We ran PBE on W2MoO9 (Cmmm) (biaxial ε_∥ = +3.6%, (001) plane) and found that its calculated smallest direct gap is 0.757 eV.

When rutile germanium dioxide (-1.5% uniaxial strain parallel to [001]) is calculated with GW (G0W0 from PBEsol), the calculated smallest direct gap is 3.878 eV. In the lab, unstrained GeO2 (rutile, P42/mnm) shows a band gap of 4.68 eV (10 K, optical absorption).

We ran B3LYP on CuAu-ordered InGaSb2 (remark: doubtful: the run may have ended in a false, metastable or unconverged electronic or spin state) and found that its calculated smallest direct gap is 0.433 eV. Experiment gives Ga0.5In0.5Sb (alloy, F-43m) a band gap of 0.34 eV.

We ran PBE0 on HfTi3O8 (Pm) and found that its calculated smallest direct gap is 5.448 eV.